DFT results

| crystal | space group | case | theory | remark | result | measured |
|---|---|---|---|---|---|---|
| titanium niobium antimonide Ti₂NbSb | Ama2 | - | r2SCAN | - | lattice constant a 5.237 Å; lattice constant b 7.317 Å; lattice constant c 7.469 Å; density 7.204 g/cm³; mean distance to the nearest neighbour 2.682 Å | - |
| Ta-Ni compound Ta₃Ni₄ | I4/mmm | - | r2SCAN | - | lattice constant a 3.145 Å; lattice constant c 19.41 Å; density 13.46 g/cm³; mean distance to the nearest neighbour 2.577 Å | - |
| Ru-Rh-Al compound RuRhAl₄ | Cmmm | - | r2SCAN | - | lattice constant a 4.451 Å; lattice constant b 8.384 Å; lattice constant c 4.448 Å; density 6.240 g/cm³; mean distance to the nearest neighbour 2.595 Å | - |
| ordered Si₀.₅Ge₀.₃₇₅Sn₀.₁₂₅ | Pmm2 | - | r2SCAN | - | lattice constant a 4.002 Å; lattice constant b 8.016 Å; lattice constant c 5.656 Å; density 4.109 g/cm³; mean distance to the nearest neighbour 2.425 Å; shortest distance from Sn to its first shell of neighbours 2.546 Å | - |
| Na3TaF8 | C2/c | at 2 GPa | r2SCAN | - | lattice constant a 11.32 Å; lattice constant b 5.250 Å; lattice constant c 10.88 Å; density 4.772 g/cm³; mean distance to the nearest neighbour 2.059 Å; shortest distance from Ta to its first shell of neighbours 1.985 Å | Na3TaF8 (C2/c): a = 11.52, b = 5.38, c = 11.21 Å (X-ray diffraction, on the paper's own axes) |
| sulfur trioxide (SO₃) | P-42₁c | - | r²SCAN+D3(BJ) | - | lattice constant a 9.210 Å; lattice constant c 4.888 Å; density 2.565 g/cm³; mean distance to the nearest neighbour 1.455 Å; shortest distance from O to its first shell of neighbours 1.398 Å; longest distance from O to its first shell of neighbours 1.643 Å | SO3 (phase not stated): density 2.29 g/cm³ (298 K) |
| AgLaSSrTe₂ | Cmcm | - | r2SCAN | - | lattice constant a 4.467 Å; lattice constant b 14.65 Å; lattice constant c 10.95 Å; density 5.763 g/cm³; mean distance to the nearest neighbour 2.825 Å | - |
| permingeatite (Cu₃SbSe₄) | - | -1.5% biaxial strain in the (110) plane | r2SCAN | - | lattice constant a 5.665 Å; lattice constant c 11.12 Å; density 5.848 g/cm³; mean distance to the nearest neighbour 2.412 Å; shortest distance from Sb to its first shell of neighbours 2.590 Å; longest distance from Sb to its first shell of neighbours 2.611 Å | unstrained Cu3SbSe4 (I-42m): a = 5.654 Å, density 6 g/cm³ (298 K, pycnometric) |
| silver bismuth fluoride AgBi₂F₈ | C2/m | at 15 GPa | r2SCAN | - | lattice constant a 13.33 Å; lattice constant b 3.686 Å; lattice constant c 5.511 Å; density 8.901 g/cm³; mean distance to the nearest neighbour 2.258 Å; shortest distance from F to its first shell of neighbours 2.213 Å | - |
| YAlCl6 | C2 | +1% biaxial strain in the (001) plane | HSE06+D3 | - | lattice constant a 6.507 Å; lattice constant b 11.28 Å; lattice constant c 6.396 Å; density 2.476 g/cm³; mean distance to the nearest neighbour 2.373 Å; shortest distance from Cl to its first shell of neighbours 2.326 Å | - |
| C₄H₈N₃O₄As | P1 | at 1 GPa | r²SCAN+D3(BJ) | - | lattice constant a 4.550 Å; lattice constant c 6.603 Å; density 2.171 g/cm³; mean distance to the nearest neighbour 1.172 Å; shortest distance from As to its first shell of neighbours 1.493 Å; longest distance from As to its first shell of neighbours 1.729 Å | - |
| MgMnTeO6 | P312 | at 4 GPa | PBEsol | not the ground state | lattice constant a 4.942 Å; lattice constant c 4.445 Å; density 5.347 g/cm³; mean distance to the nearest neighbour 1.915 Å; shortest distance from Mg to its first shell of neighbours 2.114 Å; longest distance from Mg to its first shell of neighbours 2.114 Å | - |
| HfNi₃PdSb₄Zr₂ | Pm | +1.6% biaxial strain in the (001) plane | r2SCAN | - | lattice constant a 6.907 Å; lattice constant b 4.262 Å; lattice constant c 7.368 Å; density 8.664 g/cm³; mean distance to the nearest neighbour 2.599 Å; shortest distance from Hf to its first shell of neighbours 2.670 Å | - |
| ordered PtSi₀.₂₅Ge₀.₇₅ | Pm | - | r2SCAN | - | lattice constant a 5.754 Å; lattice constant b 3.671 Å; lattice constant c 6.101 Å; density 13.22 g/cm³; mean distance to the nearest neighbour 2.463 Å; β of the conventional cell 90.19 ° | - |
| Ga3N2As | R3 | at 4.5 GPa | r2SCAN | - | lattice constant a 5.931 Å; lattice constant c 16.84 Å; density 6.062 g/cm³; mean distance to the nearest neighbour 2.030 Å; shortest distance from Ga to its first shell of neighbours 1.922 Å; longest distance from Ga to its first shell of neighbours 2.340 Å | - |
| indium telluride InTe₂ | P-3m1 | - | PBEsol | - | lattice constant a 4.328 Å; lattice constant c 5.431 Å; density 6.974 g/cm³; mean distance to the nearest neighbour 2.987 Å | - |
| PtSeTe | P-3m1 | - | r²SCAN+rVV10 | - | lattice constant a 3.901 Å; lattice constant c 21.00 Å; density 9.641 g/cm³; mean distance to the nearest neighbour 2.610 Å | - |
| titanium manganese selenide TiMn₂Se₆ | P-3m1 | at 1 GPa | r²SCAN+rVV10 | - | lattice constant a 3.547 Å; lattice constant c 17.18 Å; density 5.600 g/cm³; mean distance to the nearest neighbour 2.500 Å; shortest distance from Ti to its first shell of neighbours 2.549 Å; longest distance from Ti to its first shell of neighbours 2.549 Å | - |
| Hg₃PbSSe₃ | P3m1 | -1.5% biaxial strain in the (0001) plane | HSE06 | - | lattice constant a 4.276 Å; lattice constant c 15.34 Å; density 7.368 g/cm³; mean distance to the nearest neighbour 2.659 Å; shortest distance from Pb to its first shell of neighbours 2.869 Å; longest distance from Pb to its first shell of neighbours 3.116 Å | - |
| O₆RbSbV₂ | I-42m | at 3 GPa | r2SCAN | - | lattice constant a 5.388 Å; lattice constant c 7.735 Å; density 5.992 g/cm³; mean distance to the nearest neighbour 2.048 Å; shortest distance from Rb to its first shell of neighbours 2.626 Å; longest distance from Rb to its first shell of neighbours 2.855 Å | - |
| AlGaInN₄Sc | Pm | - | r2SCAN | - | lattice constant a 5.315 Å; lattice constant b 3.322 Å; lattice constant c 5.824 Å; density 5.047 g/cm³; mean distance to the nearest neighbour 1.964 Å; β of the conventional cell 90.14 ° | - |
| Na-Cd-Sn compound Na₆CdSn₂ | C2/m | at 4 GPa | r2SCAN | - | lattice constant a 9.698 Å; lattice constant b 5.250 Å; lattice constant c 8.677 Å; density 3.676 g/cm³; mean distance to the nearest neighbour 2.933 Å; shortest distance from Na to its first shell of neighbours 3.021 Å | - |
| Al₄AsN₂Sb | Pmm2 | - | r2SCAN | doubtful: the k-mesh, or the interpolation on it, may be too coarse | lattice constant a 3.337 Å; density 4.196 g/cm³; mean distance to the nearest neighbour 2.088 Å; shortest distance from Sb to its first shell of neighbours 2.601 Å; longest distance from Sb to its first shell of neighbours 2.734 Å | - |
| Ta-Mn-Pd compound Ta₂MnPd₉ | I4/mmm | - | r2SCAN | not the ground state | lattice constant a 5.547 Å; lattice constant c 23.54 Å; density 12.61 g/cm³; mean distance to the nearest neighbour 2.751 Å; shortest distance from Pd to its first shell of neighbours 2.739 Å; longest distance from Pd to its first shell of neighbours 2.827 Å | - |
| β-tin selenide | Cmcm | at 0.5 GPa | r²SCAN+rVV10 | - | lattice constant a 4.235 Å; lattice constant b 11.71 Å; lattice constant c 4.210 Å; density 6.288 g/cm³; mean distance to the nearest neighbour 2.702 Å; shortest distance from Se to its first shell of neighbours 2.702 Å | SnSe (orthorhombic, Pnma) at ambient pressure: density 6.18 g/cm³ |
| KLa2MnO5 | Immm | spins parallel | PBEsol | - | lattice constant a 3.884 Å; lattice constant b 6.122 Å; lattice constant c 11.33 Å; density 5.570 g/cm³; mean distance to the nearest neighbour 2.229 Å | - |
| MgAl2Te4 | I422 | at 4 GPa | r2SCAN | - | lattice constant a 7.660 Å; lattice constant c 6.544 Å; density 5.091 g/cm³; mean distance to the nearest neighbour 2.690 Å; mean distance from the Al site to its 4 nearest neighbours 2.599 Å | - |
| Ge₅SeSnTe₅ | Pm | - | r2SCAN | - | lattice constant a 7.770 Å; lattice constant b 4.193 Å; lattice constant c 10.38 Å; density 5.897 g/cm³; mean distance to the nearest neighbour 2.791 Å; β of the conventional cell 92.80 ° | - |
| Fe₄GaIr₂Ru₂Ti₄Zn₃ | Fmm2 | at 4 GPa | r2SCAN | - | lattice constant a 8.425 Å; lattice constant b 8.417 Å; lattice constant c 11.95 Å; density 9.932 g/cm³; mean distance to the nearest neighbour 2.548 Å; shortest distance from Fe to its first shell of neighbours 2.509 Å | - |
| platinum copper phosphide Pt₅CuP | P4/mmm | - | r2SCAN | - | lattice constant a 3.872 Å; lattice constant c 6.939 Å; density 17.08 g/cm³; mean distance to the nearest neighbour 2.515 Å; shortest distance from Cu to its first shell of neighbours 2.738 Å; longest distance from Cu to its first shell of neighbours 2.789 Å | - |
| Zr-Fe compound Zr₅Fe | C2/m | - | PBEsol | - | lattice constant a 10.69 Å; lattice constant b 3.254 Å; lattice constant c 7.310 Å; density 7.078 g/cm³; mean distance to the nearest neighbour 2.765 Å; β of the conventional cell 109.2 ° | - |
| Al₂GeMgO₆ | R3 | - | r2SCAN | - | lattice constant a 4.863 Å; lattice constant c 13.22 Å; density 4.545 g/cm³; mean distance to the nearest neighbour 1.874 Å | - |